DFT results

formula & symmetry & case & functional & volume [Å³ per atom] & measured \\
\hline
NiPt$_{3}$Si$_{4}$ & Pm & - & PET-OMat-S (machine-learned potential) & 14.5 & - \\
CNNbZr & P4/mmm & -1% uniaxial strain along [001] & CHGNet 0.3.0 (machine-learned potential) & 11.9 & - \\
zinc-blende HgSe & F-43m & - & r2SCAN+SOC & 29.5 & volume = 27.98 Å³/atom (diffraction) \\
cubic perovskite cesium cadmium chloride & - & -1.5% biaxial strain in the (001) plane & SevenNet-l3i5+D3(BJ) (machine-learned potential) & 28.7 & unstrained CsCdCl3 (Pm-3m): volume = 28.12 Å³/atom (diffraction) \\
niggliite (PtSn) & - & -1% uniaxial strain along [0001] & PBEsol & 20.0 & unstrained PtSn (P63/mmc): volume = 19.78 Å³/atom (diffraction) \\
GaIn$_{2}$P$_{3}$ & P3m1 & - & PET-OMat-S (machine-learned potential) & 24.6 & - \\
CGe$_{8}$Si & Imm2 & - & r2SCAN+rVV10 & 20.1 & - \\
MoSSe & P$\bar{6}$m2 & - & LDA & 18.2 & - \\
Ba$_{2}$O$_{6}$TiZr & Amm2 & +0.5% uniaxial strain along [100] & PET-MAD-S 1.6 (machine-learned potential) & 14.1 & - \\
YFe2NiZn2 & P6/mmm & - & PBE & 15.4 & - \\
InN$_{4}$Sc$_{2}$Y & P4/mmm & - & SevenNet-0 (machine-learned potential) & 12.8 & - \\
B1 strontium oxide & - & - & SevenNet-l3i5+D3(BJ) (machine-learned potential) & 17.2 & volume = 14.99 Å³/atom (diffraction) \\
MoNb$_{3}$S$_{8}$ & R3m & - & GFN1-xTB (tight binding) & 16.2 & - \\
ordered Sb$_{2}$S$_{1.5}$Te$_{1.5}$ & C2/m & -1.2% uniaxial strain along [001] & SevenNet-0+D3(BJ) (machine-learned potential) & 28.1 & - \\
chalcopyrite cadmium germanium arsenide & I$\bar{4}$2d & - & r2SCAN & 25.3 & - \\
Fe2IrNi5 & I4/mmm & at 4 GPa & SevenNet-0 (machine-learned potential) & 11.3 & - \\